Calculated properties

AuCu (space group #187)
functional: r²SCAN
volume: 15 Å³/atom
lab value: AuCu (P4/mmm): volume 14.39 Å³/atom (diffraction)

Cs₃KH₄O₄ (space group #1)
functional: LDA
remark: doubtful: it includes the strain energy of another functional's geometry
energy of mixing from KHO and CsHO in the Cmc21 structure: 18.11 meV/atom

Co2GaGe (space group Fm-3m), +3% biaxial strain in the (001) plane
functional: HSEsol
magnetic moment: 0.5 μB/atom

ZnNiP (space group #139), constrained to the MgNiP lattice
functional: HSE06
computed band gap: 0.0 eV

BaScGeF (space group P4/nmm), +2% biaxial strain in the (110) plane
functional: PBEsol
energy relative to the unstrained cell: 4.892 meV/atom
mean in-plane stress, positive in tension: 1.562 GPa

CsCu₂BiCl₆ (space group #148), under an applied pressure of 1.5 GPa
functional: r²SCAN
change in volume: -7.084 %

Ba₂LaBiO₆ (space group #225)
functional: PBEsol
bulk modulus: 117 GPa

Sr₂YS₃ (space group #164), constrained to the Ca₂YS₃ lattice
functional: PBEsol
resistivity times mean free path, ρλ (along c): 88.75 10⁻¹⁶ Ω m²

Al₂Se₅ (space group #87), (001) plane strained biaxially by +0.5%
functional: r²SCAN
lattice constant a: 7.466 Å
lattice constant c: 6.393 Å
density: 4.183 g/cm³
mean distance to the nearest neighbour: 2.453 Å
shortest distance from Al to its first shell of neighbours: 2.416 Å
longest distance from Al to its first shell of neighbours: 2.416 Å

SrAsH (space group #11)
functional: rSCAN
hole mass (harmonic mean over directions): 0.285 m_e

Sc₂InAl₃N₆ (space group #156)
functional: PBEsol
elastic Debye temperature: 818.0 K

CaBiSbF₈ (space group #8)
functional: HSE06+BSE
binding energy of the lowest direct exciton: 1.330 eV
energy of the lowest bright exciton: 4.883 eV
refractive index at 589 nm with excitons: 1.825

TaTi2Mo9 (space group Immm)
functional: HSE06
formation energy: -0.1 eV/atom

Mn₂Fe₃ (space group #12)
functional: PBEsol
bulk modulus: 246 GPa
lab value: Mn2Fe3 (alloy, Fm-3m): bulk modulus 123 GPa (293 K, ultrasonic pulse-echo overlap)

CuAsS (space group #164)
functional: HISS+SOC
computed band gap: 0.0 eV

Zr₂TaVN₄ (space group #156)
functional: r²SCAN
volume: 11 Å³/atom